Calculated properties

vdW-DF-cx predicts that ordered YAgSe1.5S0.5 (Cm, monoclinic) (at 2 GPa) has a calculated band gap of 1.66 eV.

DFT-HSE06 gives ordered In0.75Al0.25P (R3m, rhombohedral) a calculated band gap of 1.85 eV. As measured, In0.75Al0.25P (alloy, P63mc) has a band gap of 2.05 eV (nanostructure, 300 K, cathodoluminescence).

SCAN predicts that SrTi2C2 (strontium titanium carbide) (I4/mmm, tetragonal) has a calculated band gap of 0.00 eV.

DFT-HSE06 predicts that C2InSc4Si (P-6m2, hexagonal) (lattice parameters set to Sc4InGeC2 values) has a calculated band gap of 0.00 eV.

M08-SO gives Hf2ZrSnSe8 (P3m1) a calculated band gap of 2.93 eV.

DFT-r2SCAN gives La3Al (Pm-3m) a calculated band gap of 0.00 eV. Measurements on La3Al (Pm-3m) find a band gap of 0 eV (a metal, no gap).

HSE06+D3(BJ) predicts that V2MoTe6 (C2/m) (-2.25% uniaxial strain along [010]) has a calculated band gap of 0.00 eV.

HSE12s gives GeSi5 (Imm2, orthorhombic) a calculated band gap of 1.08 eV.

DFT (LDA) predicts that Al4CO2S2 (Cmc2_1, orthorhombic) has a calculated band gap of 1.46 eV.

DFT-PBEsol gives In3AlN4 (R3m) (remark: doubtful: the gap is so narrow that the bands may be crossed or inverted) a calculated band gap of 0.09 eV.

DFT-HSE06 predicts that intermetallic HfTiMnNi (P4mm, tetragonal) has a calculated band gap of 0.00 eV.

HISS predicts that rock salt InN (-0.5% uniaxial deformation along [111]) has a calculated band gap of 2.05 eV. Measurements on unstrained InN (wurtzite, P63mc) find a band gap of 0.69 eV (298 K).

DFT-r2SCAN gives In2BP3 (I-4m2) a calculated band gap of 0.56 eV.

DFT-HSE06 predicts that CSi (Imm2, orthorhombic) (at 2 GPa) has a calculated band gap of 1.03 eV. When CSi (phase not stated) at ambient pressure is measured, the band gap is 3.0 eV (indirect).

HSE12 gives BiPTe (C2/m) (at 1 GPa) a calculated band gap of 0.00 eV.

DD-RSH-CAM predicts that ordered In0.5Al0.5P0.75As0.25 (R3m, rhombohedral) (+1% uniaxial deformation along [0001]) has a calculated band gap of 1.60 eV.

WC predicts that Ag5Al3 (P4/mmm) has a calculated band gap of 0.00 eV.

SOGGA11 gives S4Se2V3 (P3m1, trigonal) a calculated band gap of 0.00 eV.

optB88-vdW gives PtS2Se2Sn (C2/m, monoclinic) (-0.8% uniaxial deformation along [001]) a calculated band gap of 0.32 eV.

r2SCAN+D3(BJ) gives Na2CuRhCl6 (sodium copper rhodium chloride) (R3, rhombohedral) a calculated band gap of 1.43 eV.

DFT-HSE06 predicts that Pt2InF8 (C2/m) (+1% biaxial strain in the (010) plane) has a calculated band gap of 0.00 eV.

DFT-r2SCAN predicts that In2GaAlO6 (P-6m2) has a calculated band gap of 2.46 eV.

r2SCAN+D3(BJ) gives Pt4S2Se5Te (P3m1) (+1.5% biaxial strain in the (0001) plane, other dimensions held) a calculated band gap of 0.00 eV.

PBE0 gives ordered Sn0.1Ge0.3Si0.6 (I-4m2, tetragonal) a calculated band gap of 1.52 eV.